AsI3 in P63 was studied in rev-vdW-DF2 (remark: without LO-TO splitting), where its highest phonon wavenumber at q = 0 (without LO–TO splitting) equals 193 1/cm. In the lab, AsI3 (R-3) shows a highest zone-centre phonon of 216 cm⁻¹ (solid-state vibrational spectra).
Within DFT-PBE, rhombohedral YBiAl2O6 in R32 is found to have an atomic volume of 10.7 Å3/atom.
cubic perovskite CsCdF3 in Pm-3m (+2.4% uniaxial strain along [001]) was studied in DFT-PBE, where its computed E_g (direct) equals 4.051 eV.
tetragonal SrAl2ZrO6 in P4/mmm was studied in PBE0@PBE, where its computed band-gap energy equals 4.34 eV.
Within PET-OMat-S (machine-learned potential), monoclinic TaVO5 in Pm (under an applied pressure of 6 GPa) is found to have an atomic volume of 12.2 Å3/atom. Experiment gives TaVO5 (Pnma) at ambient pressure a volume of 16.19 Å³/atom (diffraction).
LuHgAlC2 in P-4m2 was studied in DFT-PBE, where its formation energy equals 0.59 eV/atom.
Within PET-MAD-S 1.6+D3(BJ) (machine-learned potential), monoclinic Bi4SSe3I4 in Pm is found to have an arithmetic mean of the Voigt and Reuss shear moduli of 8.98 GPa, a Young's modulus E in the Hill approximation of 23.23 GPa and a Poisson's ratio from the Hill-averaged bulk and shear moduli of 0.293.
Within AM05, SrAg2ZrSe4 in Cmm2 is found to have a reciprocal of the direction-averaged inverse hole effective mass of 0.485 m_0.